Simulation summary

* hexagonal BaPd₅ in P6/mmm: r²SCAN magnetic moment 0.0 μB/atom
* tetragonal La₂Cu in I4/mcm: r²SCAN (remark: the magnetic order is undecided) magnetic moment 0.2 μB/atom
* phenakite-type Li₂SeO₄: r²SCAN magnetic moment 0.0 μB/atom
* Li2HgSnTe4 in I-4, temperature: 300, carriers: electrons, doping: 19: phonons at Γ and the response to a field (r2SCAN+rVV10) static permittivity, as AMSET was given it 11.6, polar phonon's effective energy 12 meV
* cubic Ca₃BiBr₃ in Pm3̄m: r²SCAN electronic permittivity by r2SCAN 4.79
* SrGaAl in P63/mmc: r²SCAN share of sunlight that a flat surface absorbs 52 %, plasmonic quality −ε1/ε2 at 300 nm 0.31, reflectance at 300 nm 53 %, transmittance of daylight through a film 10 nm thick 47 %, contrast of the reflectance between polarisations at 300 nm 16 points, ratio of the second-greatest to the greatest of the three principal plasma energies 1
* orthorhombic Li₂CdTeI₂ in Imm2: HSE06 calculated band gap 3.3 eV
* orthorhombic CaSO₄ in I222: PBE0 volume 14 Å³/atom [expt.: CaSO4 (Cmcm): volume = 12.73 Å³/atom (diffraction)]
* orthorhombic K₂NbVO₆ in Amm2: HSE06 calculated band gap 3.5 eV
* monoclinic InNbO₄ in P2/c: r²SCAN electronic permittivity 4.84, lowest optical vibration at Γ 119 cm⁻¹, highest vibration at Γ, with the longitudinal shift 823 cm⁻¹
* hexagonal Nb₅Ga₃B in P6₃/mcm: a learned potential, Reuss's bound at 300 K, on a structure that the potential relaxed and DFT didn't Reuss bulk modulus at 300 K by a learned potential 176.5 GPa
* LiMg4AlP4 in P3m1: r²SCAN magnetic moment 0.0 μB/atom
* orthorhombic Ca₂AuN in Cmcm: r²SCAN volume 20 Å³/atom [expt.: volume = 19.89 Å³/atom (diffraction)]
* rhombohedral Na₃Cu₃O₂Te in R3̄m: r2SCAN, of the electrons alone, at long wavelengths refractive index 2.751, birefringence 0.940
* hexagonal Pt₄CuBi₄ in P6̄m2: r2SCAN+rVV10 share of sunlight that a flat surface absorbs 30 %
* monoclinic KAsS₂ in Cc: r²SCAN density 2.55 g/cm³, energy above competing phases 33 meV/atom, cohesive energy 3.16 eV/atom
* monoclinic Ba₂AgF₇ in C2/m: r2SCAN+rVV10 calculated least direct gap 1.21 eV
* HgCo2O4 in P21/m: r2SCAN+U volume 11 Å³/atom
* tetragonal CuGaGe₂P₄ in I4̄: HSE06 volume 19 Å³/atom
* tetragonal Ca₂Sc₂Pb₂O in I4/mmm: LDA formation energy -1.5 eV/atom
* tetragonal CaSn in P4/mmm: GGA-PBEsol magnetic moment 0.0 μB/atom
* monoclinic Hg₃(AsO₄)₂ in P2₁/c: r2SCAN+rVV10 volume 14 Å³/atom [expt.: volume = 14.58 Å³/atom (298 K, diffraction)]
* RbSr2Ta3O10 in P4/mmm: HSE06 volume 15 Å³/atom
* 2H-MoSeS in P63mc: the Wannier-Mott model (on r2SCAN's masses and permittivity) radius of the exciton by the Wannier-Mott model 12.6 Å, binding energy of the exciton by the Wannier-Mott model 0.050 eV
* rhombohedral Ta₃MoC₄ in R3̄m: r²SCAN volume 11 Å³/atom
* orthorhombic CsPdTlAs₂ in Imma: r²SCAN formation energy -0.3 eV/atom
* trigonal HgTaO₃ in P3̄1m: r2SCAN+D4 volume 18 Å³/atom
* Na2SrO2 in P-3m1: HSE06 calculated band gap 4.3 eV
* hexagonal DyHS in P6̄m2: r²SCAN (remark: 4f moments left out) magnetic moment 0.0 μB/atom
* rhombohedral KIO₃ in R3m: G0W0 from r2SCAN (with r2SCAN's spin-orbit coupling added) calculated least direct gap by G0W0 with spin-orbit coupling 4.44 eV, calculated excess of the least direct gap over the band gap by G0W0 with spin-orbit coupling 0.00 eV
* calcite-type AlBO₃: r2SCAN, Reuss's bound at 300 K Reuss bulk modulus at 300 K by r2SCAN 212 GPa [expt.: bulk modulus = 207.2 GPa (synchrotron powder XRD in a diamond anvil cell at room temperature)]
* tetragonal ordered PbHf₀.₅Ti₀.₅O₃ in I4mm: HSE06 calculated band gap 3.4 eV